First-principles data

- Sr2RuFeO6 (strontium ruthenium iron oxide) (C2/m): r2SCAN meta-GGA (remark: doubtful: it includes the strain energy of another functional's geometry) formation energy from the elements -2.21 eV atom⁻¹
- Ta-Mo-Fe compound TaMoFe4 (P-3m1): DFT (PBEsol) (remark: doubtful) formation energy from the elements -0.16 eV atom⁻¹
- ordered WSi1.5Ge0.5 (Amm2): AM05 (remark: doubtful: it includes the strain energy of another functional's geometry) formation energy from the elements -0.08 eV atom⁻¹
- Ta-Pt compound Ta8Pt (I4/mmm): BLYP (remark: doubtful: it includes the strain energy of another functional's geometry) formation energy from the elements -0.17 eV atom⁻¹
- C7H3F2N (P21/m): HSE06+D3(BJ) formation energy from the elements -0.23 eV atom⁻¹
- Hf-Pt-Zn compound HfPt3Zn2 (P4/mmm): PET-MAD-S 1.6 (machine-learned potential) (remark: doubtful: it relaxed to a cell whose proportions differ from the given one's by over 8%) formation energy from the elements -0.80 eV atom⁻¹
- GaGeS3 (P-31m): HSE06+D3(BJ) formation energy from the elements -0.57 eV atom⁻¹
- Bi6SeTe8 (P3m1): r²SCAN+rVV10 formation energy from the elements -0.28 eV atom⁻¹
- BaSbTe2F (C2/m): r²SCAN+D3(BJ) formation energy from the elements -1.73 eV atom⁻¹
- Pt-Sn compound Pt3Sn (Fm-3m): RPA@r²SCAN (remark: doubtful: it includes the strain energy of another functional's geometry) formation energy from the elements -0.31 eV atom⁻¹ [observed: Pt3Sn (Pm-3m): formation enthalpy -200.8 kJ/mol (298 K, direct calorimetry)]
- Fe-Co-Pd compound FeCo3Pd (P1), P1 order: MACE-MPA-0 (machine-learned potential) formation energy from the elements 0.05 eV atom⁻¹
- Cd4HgZnTe6 (P3m1): SG4 formation energy from the elements -0.29 eV atom⁻¹